Calculated properties

TiZr2SSe5 (P3m1) by SCAN+rVV10 → calculated minimum direct band gap 0.413 eV
Ga4As3Sb (P-43m) by SCAN0 (remark: doubtful: the cell isn't fully relaxed) → calculated minimum direct band gap 1.514 eV; vs lab value: GaAs0.75Sb0.25 (alloy, F-43m): band gap 1.08 eV (film, 300 K, photoemission)
Si2CN4 (Aea2), uniaxial ε_[010] = +1%, ε⊥ = 0 by DD-RSH-CAM → calculated minimum direct band gap 7.489 eV
C5H9NO6S (P-1), ε_[001] = +1.5%, uniaxial by MS-PBEl → calculated minimum direct band gap 3.759 eV
Cs2TlAlCl6 (Fm-3m), biaxial ε∥ = +0.75%, (111) plane by PBEsol → calculated minimum direct band gap 3.996 eV
SrCu2GeS4 (P3_221), ε_[11-20] = +4.5%, uniaxial by HSE06 → calculated minimum direct band gap 2.400 eV
C2H6Cd (P21/c), +4.5% shear strain between [010] and [100] by sX-LDA → calculated minimum direct band gap 4.298 eV
CaCdOS (P6_3mc), ε_[0001] = +1%, uniaxial by PBEsol+D3 → calculated minimum direct band gap 1.569 eV
LaY3Hf4O14 (R-3m), -0.5% biaxial strain in the (0001) plane by vdW-DF2 → calculated minimum direct band gap 3.731 eV
Rb5AgO2S (P4/mmm) by GW (G₀W₀@PBE) → calculated minimum direct band gap 2.727 eV
Sn2BiAsSe5 (Cmc21), on the lattice of Sn2BiSbSe5 by HSE06 → calculated minimum direct band gap 0.606 eV
Zn7Se6Te (R3m) by HSE06 → calculated minimum direct band gap 1.428 eV
scheelite-type BaWO4 (I4_1/a) by evGW0@r²SCAN → calculated minimum direct band gap 7.487 eV
C6H12N2S4 (P-1), under an applied pressure of 1 GPa by mTASK → calculated minimum direct band gap 1.039 eV
In2Al6AsPSb6 (Cm), biaxial ε∥ = -1.5%, (001) plane by HSE06 → calculated minimum direct band gap 0.750 eV, elastic strain energy 5.141 meV/atom, direction-averaged in-plane stress σip (positive for tension) -1.957 GPa
Ar (Fm-3m), under an applied pressure of 4 GPa by mTASK → calculated minimum direct band gap 15.18 eV; vs lab value: Ar (fcc, Fm-3m) at ambient pressure: band gap 14.19 eV
C2H4N4 (P2_1/c) by HSE06+D3(BJ) → calculated minimum direct band gap 6.171 eV, directionally averaged hole effective mass (harmonic mean) 5.636 m₀
stannite Cu2HgGeS4 (I-42m), ε_[100] = -1%, uniaxial by HSE06 → calculated minimum direct band gap 1.203 eV, elastic strain energy 0.323 meV/atom, σ (uniaxial, tension positive) -0.507 GPa; vs lab value: unstrained Cu2HgGeS4 (high-temperature orthorhombic, Pmn21): band gap 1.6 eV
LaSn2TaO6 (Fm-3m) by SCAN → calculated minimum direct band gap 1.514 eV
In3AlNP3 (Amm2), on the lattice of Ga3AlNP3 by HSE06 → calculated minimum direct band gap 0.511 eV
MgCd6S7 (R3m) by PBEsol → calculated minimum direct band gap 1.216 eV
Ca2ScBiO6 (R-3) by HSEsol → calculated minimum direct band gap 4.167 eV
C2H2N2S (Pnma), under an applied pressure of 4 GPa by rVV10 → calculated minimum direct band gap 1.907 eV
YIn5AlN7 (R3m) by PBEsol → calculated minimum direct band gap 0.731 eV
SiSe2 (P-3m1), +1.5% biaxial strain in the (0001) plane by M06-SX → calculated minimum direct band gap 2.044 eV, directionally averaged hole effective mass (harmonic mean) 0.358 m₀
AgAlS2 (Pna2_1), ε_[001] = -1.5%, uniaxial by r2SCAN → calculated minimum direct band gap 2.730 eV; vs lab value: unstrained AgAlS2 (I-42d): band gap 3.13 eV (single crystal, room-temperature gap)
K2NaP (P63/mmc) by B1WC → calculated minimum direct band gap 1.196 eV
Li2TeCl6 (P-31m), uniaxial ε_[1-100] = +4.5%, ε⊥ = 0 by N12 → calculated minimum direct band gap 2.861 eV
Al6PAs2Sb3 (P1), cell parameters taken from Ga6PAs2Sb3 by GW (G₀W₀@r²SCAN) → calculated minimum direct band gap 1.584 eV
Cd5SSeTe3 (R3m), +4.5% (0001) biaxial strain, out-of-plane dimension fixed by HSE06 → calculated minimum direct band gap 0.977 eV, elastic strain energy 34.80 meV/atom, direction-averaged in-plane stress σip (positive for tension) 3.723 GPa
C2H2Cl4 (P2_1/c) by HSE06+D3(BJ) → calculated minimum direct band gap 6.761 eV
Cd2Sn2Sb3P (C2) by HSE06 → calculated minimum direct band gap 0.343 eV, directionally averaged hole effective mass (harmonic mean) 0.060 m₀